We ran DFT (r2SCAN) on perovskite TbGaO3 and found that its volume is 11.0 Å^3/atom.

When TaFeP [Pnma] is calculated with r²SCAN+rVV10, the volume is 12.3 Å^3/atom.

We ran DFT (r2SCAN) on TmMgSn [I4/mmm, no. 139] and found that its volume is 24.7 Å^3/atom.

When RuAl (Pm-3m) is measured, the volume is 13.39 Å³/atom (diffraction). We ran DFT (r2SCAN) on B2 RuAl [Pm-3m, no. 221] and found that its volume is 13.3 Å^3/atom.

We ran hybrid DFT (HSE06) on ZnInAsSe [Pmn21, no. 31] and found that its volume is 25.9 Å^3/atom.

When Ag2Al2SeS3 [C2] is calculated with hybrid DFT (HSE06), the volume is 22.2 Å^3/atom.

When Gd2W2O9 [P21/c, no. 14] is calculated with r²SCAN+U, the volume is 12.4 Å^3/atom.

When ZrPt8 [I4/mmm, no. 139] is calculated with DFT (r2SCAN), the volume is 15.7 Å^3/atom.

Experiment gives DyMg3 (Fm-3m) a volume of 24.27 Å³/atom (diffraction). We ran r²SCAN+rVV10 on DyMg3 [Fm-3m, no. 225] and found that its volume is 24.0 Å^3/atom.

We ran r²SCAN+rVV10 on Cd3SbBr2Cl [Pm, no. 6] and found that its volume is 33.4 Å^3/atom.

When In4SnS4 [Pa-3] is calculated with DFT (r2SCAN), the volume is 27.4 Å^3/atom.

When Ag2ZnSiTeS3 [Cm, no. 8] is calculated with DFT (r2SCAN), the volume is 22.7 Å^3/atom.

When Nb3AuAl3 [Cmcm] is calculated with DFT (r2SCAN), the volume is 17.0 Å^3/atom.

We ran r²SCANh on CuGePS [Pca21] and found that its volume is 18.7 Å^3/atom.

We ran DFT (r2SCAN) on Ti2Ge [P-62m, no. 189] and found that its volume is 16.2 Å^3/atom.

When ZrRu2Au [P4/mmm, no. 123] is calculated with DFT (r2SCAN), the volume is 15.9 Å^3/atom.